[PBE+U] Sb2Ni2Al2O9 in Pbam, No. 55: net spin moment = 0.2 Bohr magnetons per atom
[DFT (PBE)] Ta3WSi2 in C2, No. 5: volume per atom = 16 A^3/atom
[DFT (PBE)] wurtzite ZnS in P63mc, +0.5% uniaxial strain along [0001]: energy relative to the unstrained structure = 0.147 meV atom⁻¹, uniaxial stress σ (positive in tension) = 0.576 GPa
[mBJ] Sr2TiSnO6 in Fm-3m, No. 225 (remark: doubtful): hole conductivity effective mass (directional harmonic mean) = 1.341 m₀
[r²SCAN+rVV10] TiSnS3Se, free-standing 2D crystal, in-plane εxx = εyy = +1%: work function φ = 6.1 eV
[r2SCAN meta-GGA] Pd2As in Cmc21, No. 36, (001) plane strained biaxially by +1.5%: longest As bond length in the first coordination shell = 3.017 Å, strain along the (001) plane normal = -1.458 %
[MACE-MPA-0 (machine-learned potential)] ScCu4In3O8 in C2/m, -0.8% biaxial strain in the (001) plane: energy relative to the unstrained structure = 1.101 meV atom⁻¹, direction-averaged in-plane stress σip (positive for tension) = -1.574 GPa
[DFT (PBEsol)] Ca2TiRuO6 in Pmm2, No. 25 (remark: doubtful): near-EF spin polarization = 22.84 %, largest on-site spin moment = 0.441 μB
[MACE-MPA-0 (machine-learned potential)] MnCoB2 in Pmn21, No. 31: bulk modulus K = 229 GPa
[DFT (PBEsol)] Fe4Ni in Fmmm, No. 69, (001) plane strained biaxially by +1%: net spin moment = 1.9 Bohr magnetons per atom [experiment: unstrained Fe0.8Ni0.2 (alloy): saturation moment per atom = 2.22 μB]
[DFT (PBE)] K3CrF7 in P4/mbm, No. 127, AFM stacking of FM (100) layers: largest on-site spin moment = 1.876 μB, energy referenced to the state obtained from a ferromagnetic (FM) initial guess = -0.14 meV per Cr atom
[PET-OMAD-S+D3(BJ) (machine-learned potential)] GaAl6N7 in R3m, No. 160, (0001) plane strained biaxially by +1.5%: energy relative to the unstrained structure = 6.608 meV atom⁻¹, direction-averaged in-plane stress σip (positive for tension) = 6.643 GPa
[DFT (PBEsol)] ZrPtS4, free-standing 2D crystal, uniaxial Δa/a0 = +1.6%, with a the shortest lattice vector: electron affinity = 5.3 eV
[GFN1-xTB (tight binding)] ordered Sn0.125Si0.875 in P3m1, No. 156: volume per atom = 23 A^3/atom
[DFT-LDA] ordered Mg0.5Zn0.5F2 in Cmmm, No. 65, -2.25% equibiaxial strain in (001), other strain components zero: energy relative to the unstrained structure = 10.43 meV atom⁻¹
[DFT (PBEsol)] SiO2 in Ima2: volume per atom = 18 A^3/atom [experiment: SiO2 (P3221): volume = 12.58 Å³/atom (298 K, diffraction)]
[GW (G0W0@PBE)] 3R-moly disulfide, 2 GPa: calculated bandgap = 1.0 eV
[DFT-LDA] SbNbTe4, sheet: calculated bandgap = 0.0 eV
[DFT (PBEsol)] Ag5SbS4 in Cmc21, No. 36, (010) plane strained biaxially by +2%: volume per atom = 20 A^3/atom [experiment: unstrained Ag5SbS4 (Cmc21): volume = 20.87 Å³/atom (diffraction)]
[PET-OMat-S (machine-learned potential)] rutile hafnium(IV) oxide in P42/mnm, No. 136, (001) plane strained biaxially by -3% (remark: without LO-TO splitting): ω_max(Γ) = 832 1/cm [experiment: unstrained HfO2 (monoclinic, P21/c): highest zone-centre phonon = 774 cm⁻¹ (highest Raman-active mode, Raman spectroscopy)]
[PET-OMat-S (machine-learned potential)] Li2Ca in Fd-3m: volume per atom = 28 A^3/atom [experiment: volume = 28.94 Å³/atom (diffraction)]
[PET-OMat-S (machine-learned potential)] TiWO5 in Pmn21, -1.5% biaxial strain in the (100) plane: energy relative to the unstrained structure = 6.539 meV atom⁻¹, direction-averaged in-plane stress σip (positive for tension) = -5.308 GPa
[DFT-LDA] Ta3WC4 in Pmmm: DOS near EF (about ±0.2 eV) = 0.344 states/eV per atom
[PET-OMat-S (machine-learned potential)] ordered Ge0.4Si0.6C in P3m1, No. 156, (0001) plane strained biaxially by +1.5%: energy relative to the unstrained structure = 7.899 meV atom⁻¹, direction-averaged in-plane stress σip (positive for tension) = 7.202 GPa
[MACE-MPA-0+D3(BJ) (machine-learned potential)] Li2NiH4 in I4/mmm, No. 139: lowest zone-center optical phonon frequency (negative if imaginary) = 295.5 1/cm
[PBE+U] Tl2Ti3VO9 in C2/m: net spin moment = 0.1 Bohr magnetons per atom
[DFT-LDA] SnGe in F-43m: density ρ = 5.718 g/cm3, ⟨dNN⟩ = 2.623 Å, lattice constant a = 6.057 Å, smallest separation between any tin atom and another atom = 2.623 Å
[r2SCAN meta-GGA] ordered Ge0.5Si0.5O2 in I-4m2, No. 119: calculated smallest direct gap = 4.899 eV
[DFT (PBEsol)] Cd3SSeTe in P3m1, No. 156, (11-20) plane strained biaxially by -3%: lattice constant a = 4.275 Å, lattice parameter c = 10.34 Å, density ρ = 5.671 g/cm3, ⟨dNN⟩ = 2.582 Å, minimum first-shell distance around Se = 2.593 Å, longest Se bond length in the first coordination shell = 2.633 Å
[r2SCAN meta-GGA] ordered Mg0.5Zn0.5O in Pmc21, No. 26, ε_[100] = +3%, uniaxial: lattice constant a = 3.363 Å, b-axis lattice constant = 5.545 Å, lattice parameter c = 5.097 Å, density ρ = 4.252 g/cm3, ⟨dNN⟩ = 1.972 Å, minimum first-shell distance around Mg = 1.970 Å
[PET-OMat-S (machine-learned potential)] MnS in P63/mmc: volume per atom = 15 A^3/atom [experiment: MnS (F-43m): volume = 21.95 Å³/atom (diffraction)]
[DFT (PBE)] MoAg in Cmmm, +1.2% biaxial strain in the (010) plane: DOS near EF (about ±0.2 eV) = 0.683 states/eV per atom, mean Fermi velocity ⟨vF⟩ = 5.593 10⁵ m/s